Simulation summary

compound & symmetry & case & method & result & observed \\
\hline
ordered In$_{0.8}$Ga$_{0.2}$P$_{0.6}$As$_{0.4}$ & P1, No. 1 & - & PBE & lattice parameter a 4.206 Å; b-axis lattice constant 7.303 Å; unit-cell parameter c 9.420 Å; ρ 4.849 g cm⁻³; average nearest-neighbor distance ⟨d$_{NN}$⟩ 2.536 Å; mean separation ⟨d⟩ between gallium and its 4 closest neighbors 2.478 Å & - \\
ordered PtS$_{0.75}$Se$_{1.25}$ & P3m1, No. 156 & iodine on the sulfur site (IS) (site 1 of 3), on 1 of 9 sublattice sites & r²SCAN+D3(BJ) & lattice parameter a 3.674 Å; unit-cell parameter c 21.27 Å; mean dopant–neighbour distance over the 3 closest atoms 2.771 Å; per-atom volume change ΔV/V$_0$ 3.137 % & - \\
Ga$_2$NAs & C2/m, No. 12 & - & PBEsol & lattice parameter a 12.29 Å; b-axis lattice constant 3.548 Å; unit-cell parameter c 6.222 Å; ρ 5.678 g cm⁻³; average nearest-neighbor distance ⟨d$_{NN}$⟩ 1.984 Å; lattice angle β of the conventional cell 100.0 ° & - \\
HfSiO$_4$ & I4$_1$/amd, No. 141 & niobium on the hafnium site (NbHf), x_Nb = 25% & PBE & lattice parameter a 6.631 Å; unit-cell parameter c 5.979 Å; mean dopant–neighbour distance over the 8 closest atoms 2.185 Å; per-atom volume change ΔV/V$_0$ -0.151 % & - \\
ordered PbSe$_{0.25}$S$_{0.75}$ & Pm$\bar{3}$m, No. 221 & tellurium on the selenium site (TeSe), on 1 of 4 sublattice sites & PBEsol & lattice parameter a 5.984 Å; mean dopant–neighbour distance over the 6 closest atoms 3.063 Å; per-atom volume change ΔV/V$_0$ 1.350 % & - \\
LiAg$_3$ & I4/mmm, No. 139 & - & PBEsol & lattice parameter a 3.987 Å; unit-cell parameter c 8.040 Å & - \\
In$_2$AlN$_3$ & P3m1, No. 156 & gallium on the aluminum site (GaAl), on 1 of 4 sublattice sites & PBEsol & lattice parameter a 3.385 Å; unit-cell parameter c 8.375 Å; mean dopant–neighbour distance over the 4 closest atoms 2.035 Å; per-atom volume change ΔV/V$_0$ 0.622 % & - \\
Hf$_6$CN$_5$ & P2/m, No. 10 & - & PBEsol & lattice parameter a 5.532 Å; b-axis lattice constant 3.190 Å; unit-cell parameter c 7.802 Å; lattice angle β of the conventional cell 90.02 ° & - \\
YScInN3 & Imm2 & - & PBEsol & lattice parameter a 3.310 Å; b-axis lattice constant 4.694 Å; unit-cell parameter c 9.823 Å & - \\
ordered W$_{0.5}$Mo$_{0.5}$O$_3$ & Amm2, No. 38 & - & rVV10 & lattice parameter a 3.776 Å; b-axis lattice constant 3.795 Å; unit-cell parameter c 14.35 Å; ρ 6.071 g cm⁻³; average nearest-neighbor distance ⟨d$_{NN}$⟩ 1.818 Å; average spacing between adjacent layers 7.173 Å & - \\
ordered Sn$_{0.125}$Ge$_{0.875}$ & Pmm2, No. 25 & antimony on the tin site (SbSn), on 1 of 4 sublattice sites & PBE & lattice parameter a 4.163 Å; b-axis lattice constant 8.351 Å; unit-cell parameter c 5.899 Å; mean dopant–neighbour distance over the 4 closest atoms 2.695 Å; per-atom volume change ΔV/V$_0$ 0.985 % & - \\
RuCo$_3$Si$_4$ & R3, No. 146 & bismuth on the silicon site (BiSi) (next to 5 Co, 2 Ru and 6 Si), x_Bi = 6.25% & PBE & lattice parameter a 6.484 Å; unit-cell parameter c 7.951 Å; mean dopant–neighbour distance over the 13 closest atoms 2.754 Å; per-atom volume change ΔV/V$_0$ 4.087 % & - \\
Ba5SrO6 & C2/m & K substituting for Ba (site 1 of 3), 1 in 10 & PBEsol & lattice parameter a 20.02 Å; b-axis lattice constant 3.854 Å; unit-cell parameter c 6.675 Å; mean dopant–neighbour distance over the 6 closest atoms 2.845 Å; per-atom volume change ΔV/V$_0$ -1.069 % & - \\
ordered HfS$_{0.5}$SeTe$_{0.5}$ & P3m1, No. 156 & antimony on the tellurium site (SbTe), on 1 of 4 sublattice sites & r²SCAN+D3(BJ) & lattice parameter a 3.735 Å; unit-cell parameter c 12.65 Å; mean dopant–neighbour distance over the 3 closest atoms 2.927 Å; per-atom volume change ΔV/V$_0$ -0.704 % & - \\
Ca$_3$BN$_3$ & P4/mmm, No. 123 & - & PBE & lattice parameter a 3.567 Å; unit-cell parameter c 8.159 Å; ρ 2.768 g cm⁻³; average nearest-neighbor distance ⟨d$_{NN}$⟩ 1.908 Å; min. internuclear distance 1.354 Å & a = 3.549, c = 8.214 Å (diffraction) \\
CsCl-type RuSi & Pm$\bar{3}$m, No. 221 & phosphorus on the silicon site (PSi), on 1 of 16 sublattice sites & PBEsol & lattice parameter a 2.911 Å; mean dopant–neighbour distance over the 8 closest atoms 2.509 Å; per-atom volume change ΔV/V$_0$ -0.059 % & - \\